DFT results

compound & space group & case & method & volume [Å³ per atom] & experiment \\
\hline
4H-Ge & P63/mmc & - & CHGNet 0.3.0 (machine-learned potential) & 24 & Ge (Fd-3m): volume = 22.64 Å³/atom (298 K, diffraction) \\
ordered InAs0.75Sb0.25 & Amm2 & - & DFT-PBEsol & 30 & - \\
AgO & P42/mmc & - & SevenNet-l3i5 (machine-learned potential) & 15 & AgO (C2/c): volume = 13.31 Å³/atom (diffraction) \\
BiAgPCl & Pmn21 & - & DFT-PBEsol & 23 & - \\
LiZn & Pm-3m & - & WC & 14 & LiZn (Fd-3m): volume = 15.14 Å³/atom (diffraction) \\
YBiAl2O6 & P-3m1 & - & DFT-PBE & 13 & - \\
InAl5N4As2 & Cm & uniaxial strain ∥ [001]: -1.2% & DFT-PBEsol & 15 & - \\
CsAgGe2Cl6 & P4/mmm & - & DFT-PBEsol & 27 & - \\